Calculations on HfZr2Cu (P4/mmm) (-0.8% biaxial strain in the (001) plane) with DFT-PBEsol (remark: without LO-TO splitting) yield a top zone-centre optical mode of 183 cm⁻¹.

In the lab, unstrained MgGeO3 (R-3) shows a highest zone-centre phonon of 722 cm⁻¹ (powder, Raman and infrared spectroscopy). Calculations on post-perovskite MgGeO3 (#63) ((010) in-plane biaxial strain of -1%) with DFT-PBEsol (remark: without LO-TO splitting) yield a top zone-centre optical mode of 746 cm⁻¹.

Calculations on Li3AgCl4 (R3m) (+2% biaxial strain in the (0001) plane) with DFT (r2SCAN) (remark: without LO-TO splitting) yield a top zone-centre optical mode of 407 cm⁻¹.

With vdW-DF-C09, we obtain for trigonal RhCu2 (#164) (remark: without LO-TO splitting) a top zone-centre optical mode of 256 cm⁻¹.

In experiments on Tl3SbS3 (R3m), the highest zone-centre phonon is 326 cm⁻¹ (powder, 77 K, infrared absorption). Calculations on monoclinic Tl3SbS3 (#8) with DFT (r2SCAN) (remark: without LO-TO splitting) yield a top zone-centre optical mode of 291 cm⁻¹.

Calculations on tetragonal Ga3NSb2 (#119) with DFT (r2SCAN) (remark: without LO-TO splitting) yield a top zone-centre optical mode of 370 cm⁻¹.

With DFT-PBEsol, we obtain for rhombohedral ScAuSe2 (#160) (remark: without LO-TO splitting) a top zone-centre optical mode of 278 cm⁻¹.

With DFT (r2SCAN), we obtain for trigonal BaPtWO6 (#149) (remark: without LO-TO splitting) a top zone-centre optical mode of 762 cm⁻¹.

Calculations on rhombohedral Mg2Zn3S5 (#160) with DFT-PBEsol (remark: without LO-TO splitting) yield a top zone-centre optical mode of 393 cm⁻¹.

Calculations on rhombohedral Fr4ZnAs2 (#166) (lattice parameters set to Fr4ZnP2 values) with rVV10 (remark: without LO-TO splitting) yield a top zone-centre optical mode of 314 cm⁻¹.

Calculations on monoclinic SrAl4O7 (#15) with DFT (r2SCAN) (remark: without LO-TO splitting) yield a top zone-centre optical mode of 963 cm⁻¹.

With HSE06+D3, we obtain for monoclinic ZrTeS4 (#10) (shear strain of +3.6% between the [100] and [010] directions) (remark: without LO-TO splitting) a top zone-centre optical mode of 328 cm⁻¹.

With r2SCAN+D3(BJ), we obtain for monoclinic BF2 (#14) (remark: without LO-TO splitting) a top zone-centre optical mode of 1413 cm⁻¹.

Calculations on monoclinic PtPdIn (#12) (shear strain of +5.4% between the [010] and [001] directions) with PET-OMAD-S (machine-learned potential) (remark: without LO-TO splitting) yield a top zone-centre optical mode of 193 cm⁻¹.

With DFT (r2SCAN), we obtain for monoclinic Sr6S5Se (#12) (remark: without LO-TO splitting) a top zone-centre optical mode of 241 cm⁻¹.

With PET-OMat-S (machine-learned potential), we obtain for Ga2AlBP4 (P3m1) (remark: without LO-TO splitting) a top zone-centre optical mode of 676 cm⁻¹.